Calculated properties

* Sn₂Ge₅C in Cmm2, (100) biaxial strain, ε = +1.6%: GFN1-xTB (tight binding) volume 22.3 Å3/atom
* AgBS₂ in C2/c: PET-OMat-S+D3(BJ) (machine-learned potential) volume 18.7 Å3/atom
* BeCdZn₂Te₄ in Cm: DFT-PBEsol volume 27.8 Å3/atom
* Y₂S₃ in R-3c: DFT-r2SCAN volume 25.4 Å3/atom; vs experimental value: Y2S3 (P21/m): volume = 23.57 Å³/atom (293 K, diffraction)
* V₄AuGa in Cmmm: DFT-r2SCAN volume 14.2 Å3/atom
* CdIn₄P₄Se in R3m: DFT-HSE06 volume 26.3 Å3/atom
* Ga3AlSb4 in P3m1: DFT-PBEsol volume 28.7 Å3/atom
* cubic SrTiO3 in Pm-3m: rigid-ion Morse (force field) volume 12.1 Å3/atom; vs experimental value: volume = 11.91 Å³/atom (diffraction)
* Mg₂SSe in I-42d: DFT (LDA) volume 23.5 Å3/atom
* PdAuIn₂ in P4/mmm: DFT-r2SCAN volume 18.7 Å3/atom
* WMo₂Cr in P4/mmm: DFT-PBEsol volume 14.5 Å3/atom
* SrSnSe₂ in Cm: r²SCAN0 volume 29.8 Å3/atom
* HfTiNb₈ in Cmmm: DFT-r2SCAN volume 18.3 Å3/atom
* CsTcF6 in Fm-3m: DFT-PBEsol volume 28.4 Å3/atom
* Na2AgCl3 in Immm: DFT-PBEsol volume 21.3 Å3/atom
* Ta₂CoAl₃ in R-3m, +0.5% uniaxial deformation along [11-20]: DFT-r2SCAN volume 14.6 Å3/atom
* Cs₂SrH₄ in I4/mmm: PBEsol+SOC volume 25.0 Å3/atom
* ω-Zr in P6/mmm: GAM volume 23.6 Å3/atom; vs experimental value: Zr (Im-3m): volume = 23.72 Å³/atom (diffraction)
* C49 TiSi₂: HSEsol volume 13.7 Å3/atom; vs experimental value: TiSi2 (Fddd): volume = 14.14 Å³/atom (diffraction)
* Au2In2SnSb in P-4m2: DFT-HSE06 volume 24.8 Å3/atom
* Ba₅Se₄Te in I4/m: DFT-r2SCAN volume 38.2 Å3/atom
* ZrNiAuAl in P-6m2: DFT-r2SCAN volume 16.4 Å3/atom
* Ti₃Zn in Pm-3n: PBEsol+SOC volume 15.5 Å3/atom
* BaHgSe₂ in Amm2, +1% uniaxial deformation along [100]: DFT-PBEsol volume 30.4 Å3/atom; vs experimental value: unstrained BaHgSe2 (Pmc21): volume = 30.76 Å³/atom (153 K, diffraction)
* Y₂Fe₄SnSi₃ in Amm2: DFT-HSE06 volume 17.3 Å3/atom
* Mg₄Pt₃AuAl₂ in C2: DFT-r2SCAN volume 17.7 Å3/atom
* tetradymite-type Bi2Te2Se in R-3m, +1.5% uniaxial strain along [1-100]: HSE06+D3(BJ) volume 30.7 Å3/atom
* YNiMnZn in R3m: DFT-PBEsol volume 17.2 Å3/atom
* Y₂TiNbGe₂ in P-4m2: DFT-HSE06 volume 21.0 Å3/atom
* NiPdIn₄ in P4/mmm: MS2 volume 20.3 Å3/atom
* MgHg₃S₂Te₂ in R3m, (0001) biaxial strain, ε = -2%: DFT-r2SCAN volume 29.5 Å3/atom
* Na₂GeTeO₆ in R-3: DFT-HSE06 volume 10.4 Å3/atom; vs experimental value: Na2GeTeO6 (P-31c): volume = 11.96 Å³/atom (diffraction)